First-principles data

When Pt3HgO6 (Cmmm) is calculated with rSCAN, the computed band gap is 0.30 eV.

When MgSiNSb (P3m1) (-2% uniaxial strain along [0001]) is calculated with GGA-PBEsol, the computed band gap is 0.24 eV.

When Ga5AlSb6 (C222) (biaxially strained by -1.5% in the (001) plane) is calculated with RPBE, the computed band gap is 0.16 eV.

When Pb2ZrSnO6 (Amm2) (biaxially strained by -2% in the (001) plane) is calculated with r²SCAN, the computed band gap is 2.77 eV.

We ran GGA-PBE on a 2D slab of InGaSeTe2 (in the InSbSeTe2 lattice) and found that its computed band gap is 0.80 eV.

When BaPbSn2O6 (Pmm2) is calculated with B3LYP, the computed band gap is 2.58 eV.

We ran r²SCAN on Ni3AuIn2 (P-3m1) and found that its computed band gap is 0.00 eV.

We ran GW (G0W0@PBE) on cubic SrF2 (Fm-3m) and found that its computed band gap is 10.21 eV.

When AlB3P4 (P-43m) (+1.5% uniaxial strain along [111]) is calculated with GW (G0W0@PBEsol), the computed band gap is 1.42 eV.

When B4N3P (P-6m2) is calculated with r²SCAN+rVV10, the computed band gap is 0.23 eV.

When ZnV2O6 (zinc metavanadate) (C2) (at a pressure of 5 GPa) is calculated with DFT-LDA, the computed band gap is 1.96 eV. In experiments on ZnV2O6 (C2), the optical gap is 2.09 eV (from a Tauc plot for an indirect gap, at an unstated temperature, by diffuse reflectance, on a powder).

When MgIn2SiO6 (I4/m) is calculated with HSE, the computed band gap is 2.30 eV.

When LiNbCl6 (R-3) is calculated with GW (G0W0@PBE), the computed band gap is 3.82 eV.

When a 2D slab of Mg3CuCl8 (biaxial strain ε∥ = +0.8%) is calculated with GGA-PBEsol, the computed band gap is 0.00 eV.

We ran GGA-PBEsol on MoP (molybdenum monophosphide) (P-6m2) (at a pressure of 2.5 GPa) and found that its computed band gap is 0.00 eV. Experiment gives MoP (P-6m2) at ambient pressure a band gap of 0 eV (a metal, no gap).

We ran GGA-PBEsol on ThGeSe (I4/mmm) (+2.4% uniaxial strain along [100]) and found that its computed band gap is 0.00 eV.

We ran GGA-PBEsol on Ge2CO6 (C222) (in the Si2CO6 lattice) and found that its computed band gap is 4.10 eV.

We ran WC on a 2D slab of MoS2 (moly disulfide) and found that its computed band gap is 1.88 eV.

We ran mBJ on rhombohedral tetraaluminium tricarbide (uniaxial strain ε = +1% along [0001]) and found that its computed band gap is 1.99 eV. When unstrained Al4C3 (R-3m) is measured, the band gap is 2.3 eV (single crystal, optical absorption).

We ran GGA-PBEsol on SrMg3 (P6_3/mmc) (biaxially strained by +0.75% in the (0001) plane) and found that its computed band gap is 0.00 eV.

We ran HSE06+D3(BJ) on Hf3Ge3N8 (R-3m) and found that its computed band gap is 0.57 eV.

When As2Se5 (diarsenic pentaselenide) (Fdd2) is calculated with HSE03, the computed band gap is 2.06 eV.

We ran HSE on Cd3SeTe2 (I-4m2) and found that its computed band gap is 1.21 eV.

We ran WC on Sr3TiMoO7 (I4mm) and found that its computed band gap is 0.00 eV.